Computed values

- Al₆Ga₆LiTb₄ (Im3̄m): PBEsol, quasi-harmonic to first order PBEsol coefficient of linear thermal expansion (CLTE) at 300 K, averaged over the three axes 15.3 10⁻⁶/K, PBEsol mean coefficient of linear thermal expansion (CLTE) between 300 and 1000 K 16.3 10⁻⁶/K, average Grüneisen parameter at 300 K (PBEsol) 1.59, PBEsol thermal pressure coefficient at 300 K 3.32 MPa/K
- Fe₂MnO₅ (Pnnm): PBEsol+DMFT at 600 K with no U on the anions, paramagnetic, at long wavelengths static electronic refractive index (DFT+DMFT) 2.27
- SrCaLuInTe4 (P2/m): r2SCAN K0 36 GPa
- O'3-NaNiO2 (C2/m): r2SCAN+U ρ 4.80 g cm⁻³ [expt.: density = 4.72 g/cm³ (monoclinic low-temperature form)]
- CaNiBN (P4/nmm): LDA spin-fluctuation repulsion μs 0.03
- CuGe₂P₃ (Imm2), (100) slab: r2SCAN specific surface energy 0.86 J/m^2
- Be₂Se₃Zn (Cc): DD-RSH-CAM with spin-orbit coupling computed Eg 3.81 eV
- TiV2O7 (P1): r2SCAN+U, of the electrons alone, at long wavelengths real part of the refractive index 2.502, birefringence 0.331
- B₂CsO₆P (Pna2₁): r2SCAN ρ 3.22 g cm⁻³, formation energy with respect to competing phases 2 meV per atom, energy of cohesion 5.88 eV per atom
- B₂CaGeO₆ (R3̄), temperature: 300: Boltzmann equation in the hybrid HSE06 average lattice thermal conductivity at 300 K from the Boltzmann transport equation (HSE06) 12.83 W/m·K, phonon thermal conductivity κph in the direction where it is lowest, from the Boltzmann equation with HSE06 at 300 K 8.33 W/m·K, HSE06 Boltzmann-transport lattice thermal conductivity anisotropy (highest/lowest direction) at 300 K 1.81, avg. phonon linewidth/frequency (300 K, BTE, HSE06) 1.11 %, off-diagonal share of the lattice thermal conductivity at 300 K in an HSE06 BTE calculation 2.19 %
- NaNbO₆Sb₂ (Pa3̄), (100) slab: r2SCAN+U ionization potential 5.84 eV
- Ba3Al2ThO8 (P21): HSE06 computed minimum direct band gap 6.06 eV
- HgZn4Te5 (P21): r2SCAN+rVV10 computed Eg 1.33 eV
- CoFe₂Ni₃Pt₃ (C2): r2SCAN largest atom-resolved magnetic moment 3.25 μB, magnetic polarization J 1.17 T, magnitude of the spin polarization at the Fermi level 60 %, magnetic energy difference ΔE = E_other − EFM (lowest-energy other order) 67 meV per magnetic atom
- ordered Ga₀.₂₅Al₀.₇₅N (Pmn2₁): r2SCAN computed minimum direct band gap 4.18 eV [expt.: Ga0.25Al0.75N (alloy, wurtzite, P63mc): band gap = 5.25 eV (film, 300 K, deep-UV photoluminescence)]
- ordered Hf₀.₅Zr₀.₅ (R3̄m), (101̄4) slab: r2SCAN+D4 vacuum work function 4.32 eV
- Mg₃MnO₄ (Pm3̄m), temperature: 300, grain: 20: HSE06 fractional four-phonon scattering rate Γ4/Γ_tot of heat-carrying phonons at 300 K from the HSE06 Boltzmann transport equation (BTE) 8.3 %, HSE06 BTE mean free path Λ50 at 50% thermal conductivity accumulation at 300 K 105.5 nm
- Ag2CdSiTe4 (Pc): r2SCAN+rVV10 lattice contribution to the thermal conductivity along a at 300 K (Boltzmann transport, r2SCAN functional) 0.65 W/m·K, component of the lattice thermal conductivity tensor along b at 300 K (DFT-r2SCAN, BTE) 0.59 W/m·K, κph ∥ c (300 K, BTE, r2SCAN) 0.69 W/m·K, MFP below which phonons contribute 50% of κ_lat at 300 K (r²SCAN, BTE) 44.6 nm, lattice contribution to the thermal conductivity at 300 K (directional average, single isotope per element, r2SCAN + BTE) 0.65 W/m·K, four-phonon contribution to the total scattering rate of heat-carrying phonons at 300 K (BTE, r2SCAN) 28.4 %
- CoPRuSi (Pmn2₁): r2SCAN volume per atom 12.4 Å^3/atom
- lanthanum(III) tungstate (C2/c): Boltzmann equation in r2SCAN relative coherence contribution to the lattice thermal conductivity at 300 K (BTE, r2SCAN) 21.31 %, mean phonon Γ/ω (r2SCAN, 300 K) 2.9 %
- Nd3O4F (R-3m): r2SCAN K0 133 GPa
- Bi₂Ge₃Se₆ (P2₁): HSE06 computed Eg 0.00 eV
- Nb₂TeTi₂ (P4/nmm): r2SCAN+rVV10 formation energy from the elements -0.27 eV per atom
- Nb₄Se₈Zn (F4̄3m): r2SCAN+rVV10 formation energy from the elements -0.97 eV per atom
- indium(I) sulfide (P3̄m1), (022̄1) slab: r2SCAN vacuum work function 3.73 eV
- Pt2GeTe (Pmc21): Meep, on r2SCAN dense-line contrast of the mask 94.7 %, two-pitch best-focus delta of the mask 7.8 nm
- BrMgNZn (Pna2₁): r2SCAN K0 44 GPa
- Pt2TiO6 (C2/m): r2SCAN K0 181 GPa
- Bi₄Ga₄In₈O₂₁ (Cm): PBEsol volume per atom 14.1 Å^3/atom
- AsRhZr (F4̄3m): TASK computed Eg,dir^TASK − Eg,fund^TASK 0.36 eV
- CsGaHf₂O₆ (Immm): r2SCANh net magnetic moment μ 0.00 Bohr magnetons per atom
- CsInSb₄ (C2): r2SCAN ρ 4.82 g cm⁻³, formation energy with respect to competing phases 26 meV per atom, energy of cohesion 2.53 eV per atom